Simulation summary

Crystal, Space group, experimental value, Method, Remark, Result
CdVF4, P21/c, -, DFT (r2SCAN), the magnetic order is undecided, maximum local magnetic moment 2.24 μ_B; spontaneous magnetization 0.47 T; abs((N_↑ − N_↓)/(N_↑ + N_↓)) at E_F 67 %; E(lowest non-FM order) − E(FM) 0.0 meV per magnetic atom
cubic SrVO3, -, -, DFT (r2SCAN), -, maximum local magnetic moment 0.82 μ_B; spontaneous magnetization 0.21 T; abs((N_↑ − N_↓)/(N_↑ + N_↓)) at E_F 99 %; E(lowest non-FM order) − E(FM) 4.2 meV per magnetic atom
MnTiI2Cl2, P-3m1, -, r²SCAN+U+rVV10, the magnetic order is undecided, maximum local magnetic moment 4.59 μ_B; spontaneous magnetization 0.48 T; E(lowest non-FM order) − E(FM) 0.0 meV per magnetic atom
Rb4Cr3Cl10, P-1, -, r²SCAN+U+rVV10, the magnetic order is undecided, maximum local magnetic moment 3.45 μ_B; spontaneous magnetization 0.10 T; E(lowest non-FM order) − E(FM) -2 meV per magnetic atom
ScTaFe4, F-43m, "ScTaFe4 (alloy, P63/mmc): ordered moment 0.32 μB (for Fe, 1.5 K, neutron powder diffraction)", DFT (r2SCAN), -, maximum local magnetic moment 2.45 μ_B; spontaneous magnetization 1.02 T; abs((N_↑ − N_↓)/(N_↑ + N_↓)) at E_F 11 %
CuIrF7, C2/m, -, DFT (r2SCAN), -, maximum local magnetic moment 0.82 μ_B; spontaneous magnetization 0.00 T; E(lowest non-FM order) − E(FM) -10 meV per magnetic atom
KNiF4, Pbam, -, r²SCAN+rVV10, the magnetic order is undecided, maximum local magnetic moment 0.90 μ_B; spontaneous magnetization 0.15 T; E(lowest non-FM order) − E(FM) 1 meV per magnetic atom
CeRhAl4Si2, P4/mmm, "ordered moment 1.14 μB (tetragonal KCu4S3 type, for Ce, 3.2 K, neutron powder diffraction)", DFT (r2SCAN), the magnetic order is undecided, maximum local magnetic moment 0.92 μ_B; spontaneous magnetization 0.00 T; abs((N_↑ − N_↓)/(N_↑ + N_↓)) at E_F 0.0 %; E(lowest non-FM order) − E(FM) -2 meV per magnetic atom
Rb3MnO3, P-1, -, DFT (r2SCAN), -, maximum local magnetic moment 2.98 μ_B; spontaneous magnetization 0.00 T; E(lowest non-FM order) − E(FM) -48.2 meV per magnetic atom
Sr2UZrO6, P21/c, -, r²SCAN+U, the magnetic order is undecided, maximum local magnetic moment 1.66 μ_B; spontaneous magnetization 0.00 T; E(lowest non-FM order) − E(FM) 0.0 meV per magnetic atom
MnOsO4, I41md, -, r²SCAN+U, -, maximum local magnetic moment 3.42 μ_B; spontaneous magnetization 0.00 T; abs((N_↑ − N_↓)/(N_↑ + N_↓)) at E_F 0.0 %; E(lowest non-FM order) − E(FM) -23.9 meV per magnetic atom
Cs4Ni3RhO8, Amm2, -, DFT (r2SCAN), the magnetic order is undecided, maximum local magnetic moment 1.22 μ_B; spontaneous magnetization 0.00 T; E(lowest non-FM order) − E(FM) 0.0 meV per magnetic atom
NiPO4, C2/c, -, r²SCAN+rVV10, the magnetic order is undecided, maximum local magnetic moment 0.97 μ_B; spontaneous magnetization 0.20 T; abs((N_↑ − N_↓)/(N_↑ + N_↓)) at E_F 28 %; E(lowest non-FM order) − E(FM) 3 meV per magnetic atom
Mn2Fe2Se5, P-4, -, DFT (r2SCAN), -, maximum local magnetic moment 3.81 μ_B; spontaneous magnetization 0.00 T
PdPtTeO6, P312, -, DFT (r2SCAN), -, maximum local magnetic moment 1.29 μ_B; spontaneous magnetization 0.00 T; E(lowest non-FM order) − E(FM) -50.7 meV per magnetic atom
NaNiF4, P21/c, -, r²SCAN+U, the magnetic order is undecided, maximum local magnetic moment 0.97 μ_B; spontaneous magnetization 0.16 T; E(lowest non-FM order) − E(FM) 0.0 meV per magnetic atom
CdNi2F9, P1, -, r²SCAN+U, -, maximum local magnetic moment 0.92 μ_B; spontaneous magnetization 0.08 T; E(lowest non-FM order) − E(FM) 1 meV per magnetic atom
FeGaN2, I-42d, -, r²SCAN+rVV10, -, maximum local magnetic moment 3.36 μ_B; spontaneous magnetization 0.00 T; E(lowest non-FM order) − E(FM) -565 meV per magnetic atom
FrCo2F7, P4/mmm, -, r²SCAN+U, -, maximum local magnetic moment 3.08 μ_B; spontaneous magnetization 0.00 T; E(lowest non-FM order) − E(FM) -168 meV per magnetic atom
GdNiSb, P63/mmc, -, DFT (r2SCAN), -, maximum local magnetic moment 7.12 μ_B; spontaneous magnetization 1.29 T; abs((N_↑ − N_↓)/(N_↑ + N_↓)) at E_F 40 %; E(lowest non-FM order) − E(FM) 13 meV per magnetic atom
FeP2O6, I-42m, -, DFT (r2SCAN), the magnetic order is undecided, maximum local magnetic moment 3.36 μ_B; spontaneous magnetization 0.29 T; E(lowest non-FM order) − E(FM) 0.0 meV per magnetic atom
Rb9Mn2Te4Cl5, I4/mmm, -, r²SCAN+rVV10, -, maximum local magnetic moment 4.29 μ_B; spontaneous magnetization 0.00 T; E(lowest non-FM order) − E(FM) -127 meV per magnetic atom
Cu3TiO4, P-1, -, DFT (r2SCAN), -, maximum local magnetic moment 0.62 μ_B; spontaneous magnetization 0.00 T; E(lowest non-FM order) − E(FM) -9 meV per magnetic atom
V2Co5Si3, I4/m, -, DFT (r2SCAN), -, maximum local magnetic moment 1.24 μ_B; spontaneous magnetization 0.74 T; abs((N_↑ − N_↓)/(N_↑ + N_↓)) at E_F 100 %; E(lowest non-FM order) − E(FM) 70 meV per magnetic atom
CoVO3, P-1, -, r²SCAN+U, -, maximum local magnetic moment 2.53 μ_B; spontaneous magnetization 0.00 T; E(lowest non-FM order) − E(FM) -24 meV per magnetic atom
NaGdO2, I41/amd, -, DFT (r2SCAN), -, maximum local magnetic moment 6.86 μ_B; spontaneous magnetization 0.00 T; E(lowest non-FM order) − E(FM) -6 meV per magnetic atom
K2CoFeO4, Pc, -, r²SCAN+U, -, maximum local magnetic moment 3.64 μ_B; spontaneous magnetization 0.09 T; E(lowest non-FM order) − E(FM) -314 meV per magnetic atom
GdTiVB6, Pmma, -, DFT (PBE), -, maximum local magnetic moment 6.87 μ_B; spontaneous magnetization 0.93 T; abs((N_↑ − N_↓)/(N_↑ + N_↓)) at E_F 2 %; E(lowest non-FM order) − E(FM) 0.0 meV per magnetic atom
schafarzikite-type NiSb2O4, -, -, r²SCAN+U+rVV10, -, maximum local magnetic moment 1.70 μ_B; spontaneous magnetization 0.00 T; E(lowest non-FM order) − E(FM) -7 meV per magnetic atom
cupric chromate, P4/nmm, -, r²SCAN+U, -, maximum local magnetic moment 0.61 μ_B; spontaneous magnetization 0.00 T; E(lowest non-FM order) − E(FM) -9.5 meV per magnetic atom
dicobalt boride, I4/mcm, "ordered moment 0.76 μB (tetragonal I4/mcm, for Co, magnetization)", DFT (r2SCAN), -, maximum local magnetic moment 1.43 μ_B; abs((N_↑ − N_↓)/(N_↑ + N_↓)) at E_F 47 %
Gd2RhPd3Sn2, R3m, -, DFT (PBE), -, maximum local magnetic moment 6.95 μ_B; spontaneous magnetization 0.00 T; abs((N_↑ − N_↓)/(N_↑ + N_↓)) at E_F 1 %; E(lowest non-FM order) − E(FM) -4 meV per magnetic atom